Computed values

At the MS2 level, a neutral Ta vacancy (site 2 of 2) in LiAgTa2O6 (R3) (40-atom cell, from the pure elements) (remark: doubtful: it includes the strain energy of another functional's geometry) shows a formation energy of 12.82 eV. At the DFT-PBE level, a (112̄0) slab of Pt1 Se1 Te1 (P3m1) (7.8 Å thin film) (remark: doubtful: it includes the strain energy of another functional's geometry) shows a surface energy of 0.84 J/m². According to PBE+D3(BJ), a neutral missing molybdenum atom (v_Mo) in ordered W₀.₅Mo₀.₅Se₂ (P6̄m2) (referenced to the elemental phases, 24 atoms per supercell, biaxial ε∥ = -1.6% in (0001)) has a formation energy of 5.15 eV. According to DFT-PBE, beta-Sn₃N₄ (P6₃/m) has a lowest optical phonon at the zone centre (negative if imaginary) of 48.56 cm⁻¹. At the PBE+D3 level, a (0 0 1) slab of aragonite-type SrCO₃ (4.3 Å thin film) shows an ionization energy of 4.57 eV. At the DFT-PBEsol level, a neutral Ga vacancy (next to 4 P) in Ga2PAs (R3m) (32-atom cell) shows a mean outward shift of the defect site's first shell of neighbours of -0.125 Å and a largest shift of a host atom of 0.225 Å. According to HSE06+D3(BJ), ordered Cd₀.₅Zn₀.₅Te (P4̄m2) has a calculated widest gap near the Fermi level of 1.883 eV and a calculated gap between filled and empty levels of 1.883 eV. According to DFT (LDA), a two-dimensional structure of orthorhombic GeS (Pnma) (2 monolayers) has an electron affinity of 3.73 eV. Measurements on GeS (Pnma) find an electron affinity of 4.11 eV (photoemission ionisation energy minus band gap). According to DFT-PBE, ordered Ba₀.₅Sr₀.₅Hf₀.₅Ti₀.₅O₃ (F4̄3m) has a density of 6.729 g/cm³, a mean distance to the nearest neighbour of 2.176 Å, a lattice constant a of 8.145 Å, a mean distance from Ti to its 5 nearest neighbours of 1.988 Å and a mean distance from Hf to its 5 nearest neighbours of 2.084 Å. At the DFT-PBEsol level, the (110) surface of beta-LiPb (Pm-3m) (14.9 Å film) shows a mean distance to the nearest neighbour of 3.029 Å, a distance between the film's outermost nuclei of 12.67 Å and a shortest distance between two atoms of 2.997 Å. At the DFT-PBE level, Hf substituting for Zr (next to 6 C) in Zr2CN (P4/mmm) (8.33% Hf) shows a lattice constant a of 3.284 Å, a lattice constant c of 13.98 Å, a mean distance from the doped site to its 6 nearest neighbours of 2.337 Å and a change in volume per atom of -0.330 %. According to DFT-r2SCAN, TaSnTe4 (P2/m) has a density of states within about 0.2 eV of the Fermi level of 0.452 states/eV per atom. At the DFT-PBE level, substitutional germanium on the aluminum site (Ge_Al) (site 1 of 2) in Al1 As3 Ga1 In1 (P1) (1 out of 4) shows a substitution energy of 1.33 eV. At the DFT-PBE level, a neutral missing nitrogen atom (v_N) in γ-Si₃N₄ (Fd3̄m) (28-atom supercell) (remark: doubtful) shows a calculated widest gap near the Fermi level of 1.270 eV. In experiments on undoped Si3N4 (cubic spinel, Fd-3m), the band gap is 4.8 eV (powder, soft X-ray absorption and emission spectroscopy). At the DFT-PBE level, a (001)-oriented film of Fe1 Ni1 (approx. thickness: 9 Å, orientation: {110} (parent cubic basis), substitution: Cu for outermost Fe) shows a work function of 4.53 eV. According to DFT (LDA), the (110) surface of Fe2CoNi (P4/mmm) (8.1 Å film) (remark: doubtful: it includes the strain energy of another functional's geometry) has a surface energy of 2.44 J/m². At the DFT-r2SCAN level, Ca3Au (Pnma) shows a density of states within about 0.4 eV of the Fermi level of 0.790 states/eV per atom. At the WC level, a two-dimensional structure of Cr1 S3 Si1 (remark: not the ground state) shows an ionization energy of 5.88 eV. According to RPBE, a neutral missing silicon atom (v_Si) (site 3 of 3) in O25 P6 Si5 (R3̄) (36-atom host supercell, chemical potentials taken from the elemental phases) has a formation energy of 13.33 eV. At the DFT-PBEsol level, a (110)-oriented film of ordered Ta₀.₅Nb₀.₅C (approx. thickness: 11 Å, orientation: {100} (parent cubic basis), substitution: Ti for outermost Nb) (remark: doubtful) shows a density of states within about 0.2 eV of the Fermi level of 0.387 states/eV per atom. At the PBE0@PBE level, a two-dimensional structure of ordered In₀.₅Ga₀.₅S₀.₅Se₀.₅ (R3m) (2 monolayers) (remark: doubtful) shows an electron affinity of 4.08 eV. At the DFT-PBE level, a (1 1 1) slab of auricupride (Cu₃Au) (6.6 Å thin film) shows a work function of 4.93 eV. At the PET-OMAD-S (machine-learned potential) level, In1 Se4 Ta4 Te4 (F4̄3m) shows a volume of 25.6 Å³ per atom. At the HSE06@PBE level, a (1 1 0) slab of chalcopyrite CdSiAs₂ (4.2 Å thin film) shows an ionization energy of 5.73 eV. At the DFT-r2SCAN level, substitutional nitrogen on the sulfur site (N_S) in ordered Cd₀.₅Mg₀.₅S₀.₅Se₀.₅ (Pmm2) (1 out of 8) shows a substitution energy of 4.06 eV. At the DFT-HSE06 level, YGaSe3 (P3m1) shows a calculated widest gap near the Fermi level of 1.163 eV and a calculated gap between filled and empty levels of 1.163 eV. At the LAK level, substitutional gallium on the germanium site (Ga_Ge) (next to 6 Ge, 2 Ti and 4 W) in Ge2 Ti1 W1 (Pmm2) (dopant: Ga, 25%) shows a density of states within about 0.4 eV of the Fermi level of 0.428 states/eV per atom. At the DFT-PBEsol level, substitutional zinc on the silicon site (Zn_Si) in Cr3 Si1 (Pm3̄n) (dopant: Zn, 25%) shows a density of states within about 0.4 eV of the Fermi level of 0.669 states/eV per atom. According to DFT-PBEsol, a (112̄0) slab of In1 O3 Sc1 (R3c) (8.1 Å thin film) has a mean distance to the nearest neighbour of 2.040 Å, a distance between the film's outermost nuclei of 7.306 Å and a shortest distance between two atoms of 1.906 Å. According to DFT-PBEsol, tetragonal BaFe₂As₂ (I4/mmm) has a density of states within about 0.4 eV of the Fermi level of 0.824 states/eV per atom. According to DFT-r2SCAN, Pb substituting for Pt in PtNiSi2 (P4mm) (12.5% Pb) has a lattice constant a of 3.333 Å, a lattice constant c of 4.904 Å, a mean distance from the doped site to its 10 nearest neighbours of 2.801 Å and a change in volume per atom of 4.242 %. At the DFT-PBE level, ordered ZnSe₀.₄Te₀.₆ (Cm) shows a lattice constant a of 7.351 Å, a lattice constant b of 4.245 Å and a lattice constant c of 17.45 Å.